According to MACE-MPA-0+D3(BJ) (machine-learned potential), Ba$_2$CuO$_2$Br (R$\bar{3}$m, rhombohedral) has a cell volume per atom of 26 Å³ per atom. Experimentally, it has a volume of 25.94 Å³/atom (diffraction).